Compound; Space group; Theory; Remark; Volume per atom [Å3/atom]; experiment
hexagonal Sc3Zr3MnBiSb; No. 174; GGA-PBEsol; doubtful: it relaxed to a cell whose proportions differ from the given one's by over 8%; 21.5; -
monoclinic Fe2Pt2PdNi; No. 8; SevenNet-l3i5 (machine-learned potential); -; 13.7; -
orthorhombic HfZrTi6N8; No. 69; GGA-PBEsol; -; 9.9; -
Y2Pd5Ge2; P4/mmm; DFT-LDA; -; 16.8; -
rhombohedral SrCa6; No. 148; GGA-PBEsol; -; 41.7; -
triclinic Li3Hg2In3SeS7; No. 1; HSE06 hybrid DFT; -; 24.0; -
monoclinic Ba4Mg4Bi2SbAsH4; No. 6; r2SCAN meta-GGA; -; 25.6; -
monoclinic Cu2ZnGa2Se5; No. 8; GGA-PBEsol; -; 21.7; -
monoclinic MgZn3Ag2F10; No. 8; r2SCAN meta-GGA; -; 12.7; -
orthorhombic BaCoO3; No. 63; r²SCAN+rVV10; -; 14.7; BaCoO3 (P-6m2): volume 13.11 Å³/atom (diffraction)
orthorhombic SnGe3; No. 44; MACE-MPA-0 (machine-learned potential); -; 26.3; -
triclinic WRh; No. 2; MACE-MPA-0 (machine-learned potential); -; 14.9; -
tetragonal Nb5Te4; No. 87; r2SCAN meta-GGA; -; 22.2; volume 21.63 Å³/atom (diffraction)
tetragonal RhCo2Ni; No. 139; SevenNet-l3i5 (machine-learned potential); -; 11.6; -
tetragonal Hf4MnRh3; No. 123; GGA-PBEsol; -; 16.4; -
hexagonal Co5Al; No. 189; EAM (force field); -; 11.8; -